- 15R-zinc monosulfide, +1.6% biaxial strain in the (0001) plane: r2SCANh computed smallest valence-to-conduction band gap at the same k-point 3.314 eV [experiment: unstrained ZnS (cubic, F-43m): band gap = 3.68 eV (298 K)]
- Ge₄S₅O₃ (P1): r2SCAN+rVV10 (remark: doubtful) direction-averaged hole mass mh (harmonic mean) 1.952 m0
- Si₆CSn₂Ge₃ (C2), +0.8% biaxial strain in the (001) plane: DFT (PBEsol) total energy per atom referenced to zero strain 1.320 meV/atom, average in-plane stress (σxx + σyy)/2 (tensile > 0) 1.279 GPa
- ZrRhPdAg (Pmmm): HSE06 hybrid DFT (remark: without LO-TO splitting) ω_max(Γ) 216 cm-1
- NaVCl₃ (P6₃/mmc): mBEEF (remark: not the ground state) highest spin magnetic moment among all atomic sites 2.685 μ_B
- Ni₂In₃ (P-3m1): DFT (PBEsol) enthalpy of formation -0.20 eV atom⁻¹ [experiment: formation enthalpy = -103.6 kJ/mol (298.15 K, experimental value quoted from Schmid)]
- Sr₂PdPtGe₆ (Amm2): HSE06 hybrid DFT electronic density of states near the Fermi level (within about 0.2 eV) 0.301 states/eV per atom
- NaNbSe₃ (R-3): r2SCAN meta-GGA mass density 4.474 g/cm³, mean nearest-neighbour (NN) spacing 2.562 Å, cell length a 6.783 Å, c 19.72 Å, mean first-shell distance at the Se site 2.470 Å
- K₂LaYO₄ (P2/m): CAM-B3LYP computed band-gap energy 8.28 eV
- ordered Mg₀.₅Zn₀.₅KH₂F (I4/mmm): PBEsol+D3(BJ) highest Γ-point phonon frequency of the simulation cell 1550 cm-1
- Ca₂ScSe₃ (Immm), on the lattice of Ca2LaSe3: MS-PBEl electronic density of states near the Fermi level (within about 0.2 eV) 0.526 states/eV per atom
- Ge₂Sn₄SiC (Amm2), -0.8% uniaxial strain along [100]: DFT-LDA electronic density of states near the Fermi level (within about 0.2 eV) 0.149 states/eV per atom, total energy per atom referenced to zero strain 0.475 meV/atom, uniaxial stress σ (positive in tension) -0.701 GPa
- ordered RbBr₀.₇₅I₀.₂₅ (Cmmm): PET-MAD-S 1.6 (machine-learned potential) enthalpy of formation -2.03 eV atom⁻¹
- W2Mo2S7Se (P3m1): optB88-vdW (remark: doubtful: it includes the strain energy of another functional's geometry) enthalpy of formation -0.99 eV atom⁻¹
- LuPb (Cmcm): DFT (PBEsol) (remark: without LO-TO splitting) ω_max(Γ) 128 cm-1
- PbHgSTe (Pmm2): SOGGA volume 34.2 Å³/atom
- ZrPt₂Cu (I4/mmm), on the lattice of TiPt2Cu: AM05 computed band-gap energy 0.00 eV
- Cu2HgGeS2Te2 (Fmm2), -0.8% biaxial strain in the (010) plane: r2SCAN meta-GGA wavenumber of the lowest-lying optical phonon at the Brillouin zone centre (negative if imaginary) 21.54 cm-1
- hcp Cd (P63/mmc): HSE06 hybrid DFT volume 22.0 Å³/atom [experiment: volume = 21.59 Å³/atom (diffraction)]
- Yb₆LuScO₂ (Fm-3m): r2SCAN meta-GGA (remark: doubtful) wavenumber of the lowest-lying optical phonon at the Brillouin zone centre (negative if imaginary) 44.25 cm-1
- Ta3W2Ru (P3m1): HSE06 hybrid DFT electronic density of states near the Fermi level (within about 0.2 eV) 0.341 states/eV per atom
- BaMg₄Ge₃ (P4/mmm): SCAN electronic density of states near the Fermi level (within about 0.2 eV) 0.112 states/eV per atom
- CuZnAlSe₃ (Cm): DFT (PBEsol) G_Hill 28.80 GPa, Hill Young's modulus EH 75.95 GPa, Poisson's ratio (Hill) 0.318, longitudinal sound velocity vl (polycrystalline) 4.643 km/s, transverse elastic wave velocity in the polycrystal 2.396 km/s
- Ti4AlGeN2 (P-6m2): DFT (PBEsol) elastic tensor component C33 312.6 GPa, elastic tensor component C44 135.8 GPa, Poisson's ratio (Hill) 0.232, longitudinal sound velocity vl (polycrystalline) 7.887 km/s, transverse elastic wave velocity in the polycrystal 4.658 km/s, θD from the mean sound velocity 659.2 K
- ScCoAl₅ (P4/mmm): MACE-MPA-0 (machine-learned potential) elastic tensor component C44 83.29 GPa, Poisson's ratio (Hill) 0.235, longitudinal sound velocity vl (polycrystalline) 7.720 km/s, transverse elastic wave velocity in the polycrystal 4.545 km/s, θD from the mean sound velocity 592.8 K
- Zr2InZn (P4/mmm): PET-OMAD-S (machine-learned potential) enthalpy of formation -0.35 eV atom⁻¹
- ordered Cd₀.₅Hg₀.₂₅Zn₀.₂₅Te₀.₅Se₀.₂₅S₀.₂₅ (Pmm2): r2SCAN meta-GGA volume 29.3 Å³/atom
- MgInAlSe₄ (I-4): r2SCAN meta-GGA volume 27.5 Å³/atom
- ScInCdSe₃ (Cmcm): DFT (PBEsol) G_Hill 16.32 GPa, Hill Young's modulus EH 41.97 GPa, Poisson's ratio (Hill) 0.286, longitudinal sound velocity vl (polycrystalline) 3.084 km/s, transverse elastic wave velocity in the polycrystal 1.689 km/s
- CsKCu2Cd2S4 (Cmm2): PET-OMAD-S (machine-learned potential) (remark: doubtful: the cell and its end members may not have kept one structure) E_mix (ref. CsCuCdS₂ and KCuCdS₂, both Cmme) 5.108 meV/atom
- CsKAuP (P2₁/m): DFT (PBEsol) (remark: without LO-TO splitting) ω_max(Γ) 311 cm-1
- ScAl₅N₆ (P31m): DFT (PBEsol) (remark: without LO-TO splitting) ω_max(Γ) 751 cm-1